Calculated properties

[r2SCAN meta-GGA] Ti3NbGe2 (Pm): calculated density = 6.46 g/cm3, signed distance to the hull of all other phases (positive above) = -4 meV atom⁻¹, atomization energy per atom = 5.37 eV/atom, DOS at EF = 0.31 per eV per atom
[r2SCAN+U] MnTe6O13 (R-3): computed min. direct gap = 2.71 eV
[r2SCAN meta-GGA] BaCoTe3 (P63/mmc): magnetic moment per atom = 0.00 μB/atom
[r2SCAN meta-GGA] K2TlGaO4 (I-4), (100) surface: surface energy σ = 0.78 J m⁻²
[r2SCAN meta-GGA] LiBC (lithium borocarbide) (F-43m): formation energy per atom = 0.17 eV/atom
[r2SCAN meta-GGA] Ca3N2 (calcium nitride) (Pnma), spin-restricted: computed Eg = 1.07 eV; vs experimental value: Ca3N2 (α, anti-bixbyite, Ia-3): band gap 1.55 eV
[r2SCAN+U] Mn3Au4O8 (P2/m): calculated density = 9.82 g/cm3, DOS at EF = 0.086 per eV per atom
[diffusion Monte Carlo on cohesion (with LDA's fixed nodes, against r2SCAN)] Cs4(CN)Br3 (R3m): DMC correction to E_coh = 0.12 eV/atom
[r2SCAN+rVV10] Au2O3Se3S (P1): computed Eg = 0.17 eV
[r2SCAN meta-GGA] W3Pb (P4/mmm): computed Eg = 0.00 eV
[r2SCAN+DMFT at 600 K] Y2CoN2 (I4/mmm), double counting: following, bands: r2scan, kelvin: 600: minimum of the magnetic-ion character at the VBM and at the CBM (DMFT, 0 if gapless or if the gap is set by a wide band) = 0.00 %
[r2SCAN meta-GGA] PtSiS (Pca21): magnetic moment per atom = 0.00 μB/atom
[r2SCAN+rVV10] Ru2O5 (C2/c): formation energy per atom = -1.07 eV/atom
[r2SCAN meta-GGA] BiPO4 (bismuth(III) phosphate) (P31m), (10-11) facet (remark: perhaps lowered by a distortion): surface energy σ = 0.22 J m⁻²
[r2SCAN meta-GGA] CaNb2S6 (P1): volume = 21.8 Å³/atom
[r2SCAN+rVV10] ordered Na2CdSn0.5Si0.5S4 (P1): volume = 25.2 Å³/atom
[r2SCAN meta-GGA] FeAs (P63/mmc): volume = 15.1 Å³/atom; vs experimental value: FeAs (Pnma): volume 13.81 Å³/atom (diffraction)
[r2SCAN meta-GGA] Ni2Pd2Au (P-3m1): volume = 14.2 Å³/atom
[r2SCAN meta-GGA] LiHoCdP2 (P-3m1): volume = 20.1 Å³/atom
[r2SCAN+rVV10] AuWSe3 (P-1): volume = 22.9 Å³/atom
[DD-r2SCANH with spin-orbit coupling] NbVO5 (Cm): offset of the lowest direct gap above the band gap computed with DD-r²SCANH = 0.28 eV
[r2SCAN meta-GGA] Gd3O4 (C2/m): computed Eg = 1.07 eV
[HSE06 hybrid DFT] PdSiS3 (Cmmm): computed Eg = 2.18 eV
[r2SCAN meta-GGA] Ba3La2V5O15 (P4/mmm), (001) facet: surface energy σ = 1.12 J m⁻²
[r2SCAN+U] NaBaFe3O6 (Ia-3): volume = 14.3 Å³/atom
[r2SCAN+rVV10] Sn2TaO6 (C2): volume = 12.5 Å³/atom
[PBEsol+DMFT at 600 K with a fixed double counting, paramagnetic] VPd6Te2 (I4mm), double counting: fixed, bands: pbesol, kelvin: 600: DMFT-calculated electronic gap of the paramagnet = 0.0 eV, m*/m_DFT from DMFT = 2.40, DMFT electronic specific heat coefficient per formula unit = 49.6 mJ/(mol K²), DMFT long-time local moment along one axis in the paramagnetic state, maximum over sites = 1.80 μB, maximum instantaneous local moment along a single axis (DMFT) = 2.46 μB
[r2SCAN+rVV10] KMgAlIrO6 (P312): volume = 14.1 Å³/atom
[PET-MAD, harmonic, on a structure that the potential relaxed and DFT didn't] Ni5B3 (I4/mcm): lowest Γ-point optical phonon frequency from a machine-learned potential (negative if imaginary) = 88 cm-1, highest Γ-point phonon frequency without LO-TO splitting (machine-learning potential) = 727 cm-1, minimum phonon frequency over cell-doubling q-points with a machine-learned interatomic potential (negative values denote imaginary frequencies) = -85 cm-1, frequency of the most unstable phonon mode with a machine-learned interatomic potential (negative, or 0 if all modes are stable) = -85 cm-1, highest phonon frequency from a machine-learned interatomic potential = 727 cm-1
[r2SCAN+rVV10] Si3BP5 (C2/m): formation energy per atom = -0.16 eV/atom
[G0W0@r2SCAN] Ag2TeO3 (silver tellurite) (P21/c): computed difference between the direct and fundamental G0W0 band gaps without excitonic effects = 0.18 eV
[r2SCAN+rVV10] TaOI2Br (Cm), (30-2) surface: surface energy σ = 0.13 J m⁻²